Computed values

When ZrAl$_{2}$ [P6/mmm, hexagonal] ([1$\bar{1}$00] axis strained by -4.5%, remaining dimensions unchanged) is calculated with vdW-DF3-opt2, the theoretical band gap E$_{g}$ is 0.00 eV. In the lab, unstrained ZrAl2 (P63/mmc) shows a band gap of 0 eV (a metal, no gap).

When rhombohedral Bi2Se3 [R-3m] (-3% uniaxial strain along [0001]) is calculated with rVV10, the cell volume per atom is 29.5 Å³ per atom. In experiments on unstrained Bi2Se3 (R-3m), the volume is 28.38 Å³/atom (diffraction).